DFT results

We ran DFT-PBE on neodymium oxyselenide (Nd₂O₂Se) [P-3m1] and found that its largest on-site spin moment is 3.005 Bohr magnetons.

We ran DFT (LDA) on NaGaSiO₄ [I2₁2₁2₁] (at 3 GPa) and found that its effective mass of electrons is 0.41 m_0.

We ran WC on SrFeO₂ [P4/mmm] (+1.6% biaxial strain in the (001) plane) and found that its computed Eg is 0.00 eV.

We ran vdW-DF-cx on rocksalt rubidium hydride [Fm-3m] (remark: without LO-TO splitting) and found that its highest optical phonon frequency at Γ is 430 cm⁻¹.

When CoNiSi₄ [I4₁/amd] (+1.6% uniaxial strain along [110]) is calculated with DFT-PBE, the cell length a is 5.433 Å, the cell parameter along the c axis is 10.63 Å, the mass density is 4.868 g/cm^3, the ⟨dNN⟩ is 2.321 Å, the shortest Si nearest-neighbour distance is 2.317 Å and the maximum first-shell bond length around silicon is 2.356 Å.

We ran MACE-MPA-0 (machine-learned potential) on ordered WGe₀.₅Si₁.₅ [I4₁md] (+1% uniaxial strain along [001]) and found that its strain energy per atom is 2.146 meV/atom and its uniaxial stress (+ tensile, − compressive) is 4.889 GPa.

We ran PET-MAD-S 1.6 (machine-learned potential) on cadmium(II) telluride (CdTe) [P6₃/mmc] and found that its volume per atom is 28.6 Å3/atom. Experimentally, CdTe (F-43m) has a volume of 34.01 Å³/atom (diffraction).

When gupeiite (triiron silicide) (on the lattice of Fe3Al) is calculated with TPSS, the magnetic moment per atom is 1.32 μB/atom. Experiment gives unstrained Fe3Si (Fm-3m) a net moment of 1.2 μB/atom (roughly).

When ZrZnP [P-62m] is calculated with PET-MAD-S 1.6 (machine-learned potential), the volume per atom is 15.9 Å3/atom.

When ordered BaZr₀.₅Ti₀.₅O₃ [Amm2] is calculated with DFT-PBE, the formation enthalpy is -3.22 eV per atom.

We ran DFT-PBEsol on hafnium(IV) silicate (HfSiO₄) [C2] and found that its cell length a is 5.843 Å, its cell length b is 10.12 Å, its cell parameter along the c axis is 9.469 Å, its mass density is 3.210 g/cm^3, its ⟨dNN⟩ is 1.707 Å and its lattice parameter β (conventional cell) is 90.00 degrees. In experiments on HfSiO4 (phase not stated), the density is 6.97 g/cm³.

We ran DFT (LDA) on CuGaI₄ [I-4] (+1.5% biaxial strain in the (001) plane) (remark: doubtful) and found that its effective mass of electrons is 0.40 m_0.

When Hf4NbN5 [R-3m] is calculated with DFT-r2SCAN, the formation enthalpy is -1.84 eV per atom.

When Sr₃HfTiO₇ [I4mm] (-0.75% uniaxial strain along [001]) is calculated with DFT-PBEsol, the volume per atom is 13.6 Å3/atom.

We ran PBE+D3 on AlB₅N₄P₂ [P3m1] (remark: doubtful: it includes the strain energy of another functional's geometry) and found that its formation enthalpy is -0.24 eV per atom.

When NiSiN2 [P3m1] (+4.5% shear strain between [11-20] and [0001]) is calculated with DFT-PBE, the DOS at the Fermi level is 0.610 states/eV per atom and the mean Fermi velocity ⟨vF⟩ is 2.483 10⁵ m/s.